Computed values

monoclinic TiSi2O6 (C2) (uniaxial strain ε = +2% along [010]) was studied in r2SCAN, where its d_max from Ti to its first coordination shell equals 1.809 angstrom and its average strain perpendicular to the loading direction equals -0.012 %.
Within PBE+U, hexagonal MnP2O7 (P63/m) (ferromagnetically ordered) is found to have a largest local spin magnetic moment μ_spin of 3.038 μ_B.
Within MACE-MPA-0 (machine-learned potential), orthorhombic ordered In0.5Ga0.5Se (I222) (uniaxial strain ε = -0.5% along [010]) is found to have an energy relative to the unstrained structure of 0.081 meV atom⁻¹ and a uniaxial stress σ (positive in tension) of -0.199 GPa.
SnGe6C (P3m1) was studied in PET-OMat-S (machine-learned potential), where its volume equals 21.9 Å³ per atom.
Cd2Cu3S3Se2 (R3m) was studied in PBEsol, where its volume equals 21.0 Å³ per atom.
Within PBE, Li2TaNbO6 (Amm2) is found to have a directionally averaged hole effective mass (harmonic mean) of 3.222 m₀.
Within PBEsol, Cd3Se2Te (Cmc21) (-2.4% uniaxial strain along [100]) is found to have a volume of 29.8 Å³ per atom.
tetragonal zirconium dioxide ((110) plane strained biaxially by +1.5%) was studied in PET-OMAD-S (machine-learned potential), where its volume equals 11.3 Å³ per atom. As measured, unstrained ZrO2 (P42/nmc) has a volume of 11.16 Å³/atom (diffraction).
Within PBEsol, FeB-type titanium monoboride (applied [001]–[010] shear of +4.5%) is found to have a mean distance to the closest neighbouring atom of 2.042 angstrom, a shortest center-to-vertex distance in the B coordination polyhedron of 1.780 angstrom and a d_max from B to its first coordination shell of 1.832 angstrom.
orthorhombic PZO (Pnma) was studied in SevenNet-l3i5 (machine-learned potential), where its volume equals 14.6 Å³ per atom. In experiments on PbZrO3 (Pbam), the volume is 14.27 Å³/atom (100 K, diffraction).
β-PbO2 (P42/mnm) (-3% uniaxial strain along [001], other dimensions held) was studied in SevenNet-l3i5 (machine-learned potential) (remark: without LO-TO splitting), where its maximum zone-center phonon frequency (no LO-TO splitting) equals 583 cm^-1. In experiments on unstrained PbO2 (P42/mnm), the highest zone-centre phonon is 653 cm⁻¹ (Raman).
hexagonal HfFe6Ge6 (P6/mmm) was studied in PBE, where its volume equals 13.7 Å³ per atom. In experiments on it, the volume is 13.48 Å³/atom (diffraction).
AgI (Fm-3m) was studied in PET-MAD-S 1.6+D3(BJ) (machine-learned potential), where its volume equals 28.4 Å³ per atom. Experiment gives AgI (P6mm) a volume of 34.45 Å³/atom (diffraction).
monoclinic HfSiC2 (Cm) ((001) plane strained biaxially by -3%) was studied in LDA, where its volume equals 11.2 Å³ per atom.
monoclinic NaVPO5 (C2/c) (ferromagnetically ordered) was studied in AM05, where its DOS within ~0.4 eV of E_F equals 0.248 states/eV per atom, its spin polarization P close to the Fermi level equals 97.22 % and its largest local spin magnetic moment μ_spin equals 0.990 μ_B.
orthorhombic ordered Sn0.5Ge0.5 (Imm2) was studied in r2SCAN, where its formation energy equals 0.07 eV/atom.
Within HSE06, α-quartz silica (P3221) is found to have a calculated direct gap E_g,dir of 7.829 eV. Measurements on SiO2 (P42/mnm) find an optical gap of 8.75 eV (single crystal, 290 K, optical absorption threshold).
Within PBE, TlInZr2O6 (Amm2) is found to have a volume of 21.1 Å³ per atom.
Within LDA, galena (PbS) (Fm-3m) (+1.5% uniaxial strain along [001], other dimensions held) (remark: without LO-TO splitting) is found to have a maximum zone-center phonon frequency (no LO-TO splitting) of 87 cm^-1. In the lab, unstrained PbS (Fm-3m) shows a highest zone-centre phonon of 65.04 cm⁻¹ (300 K, zone-centre TO phonon).
Pb2ZrTiO6 (P4mm) was studied in r2SCAN (remark: doubtful: it includes the strain energy of another functional's geometry), where its energy relative to the P4/mmm phase equals -55.53 meV atom⁻¹.
Within revTPSS, cubic Sr2HfZrO6 (Fm-3m) (remark: doubtful) is found to have a directionally averaged hole effective mass (harmonic mean) of 1.216 m₀.
Within HSE03, rhombohedral BTO (6 GPa) is found to have a calculated direct gap E_g,dir of 3.789 eV. Experiment gives BaTiO3 (tetragonal, P4mm) at ambient pressure a smallest direct gap of 3.05 eV (single crystal, 298 K, from k^2 extrapolation, optical absorption edge).
Within r2SCAN+D3(BJ), triclinic LiBH8O7 (P-1) (remark: doubtful: it includes the strain energy of another functional's geometry) is found to have a formation energy of -1.33 eV/atom.
Within PBE, monoclinic CSn2N4 (Pm) is found to have a density of 5.518 g/cc, a mean distance to the closest neighbouring atom of 1.778 angstrom, a cell parameter a of 7.755 angstrom, a b-axis lattice constant of 3.304 angstrom, a lattice constant c of 7.762 angstrom and a lattice parameter β (conventional cell) of 112.4 °.
Within LDA, a 2D sheet of iron(II) iodide is found to have an E_vac − E_F of 5.07 eV.
orthorhombic HfMoN2 (Pmm2) was studied in PBEsol, where its DOS within ~0.2 eV of E_F equals 0.085 states/eV per atom.
Within BLYP, eta-diiron carbide is found to have a magnetic moment of 1.00 μB/atom. When Fe2C (ε) is measured, the saturation moment per atom is 1.15 μB.
orthorhombic In2Al2P3As (Pmm2) was studied in HSE06@PBE, where its calculated direct gap E_g,dir equals 2.086 eV.
Within PBE, monoclinic ordered Mg0.8Zn0.2S (C2/m) is found to have a polycrystalline shear wave velocity of 4.015 km s⁻¹ and a Debye characteristic temperature from elastic data of 509.4 K.
Within PBEsol, tetragonal FeCo2MnNi4 (P-4m2) is found to have a magnetic moment of 1.33 μB/atom.
α-Sn (Fd-3m) was studied in vdW-DF-cx, where its volume equals 35.3 Å³ per atom. Measurements on Sn (Fd-3m) find a volume of 34.19 Å³/atom (diffraction).
monoclinic In3Se2S (Cm) (under biaxial strain of +3% in the (001) plane, other dimensions fixed) was studied in PBE+D3(BJ), where its energy relative to the unstrained structure equals 13.01 meV atom⁻¹ and its ⟨σ_∥⟩ (tension positive) equals 2.327 GPa.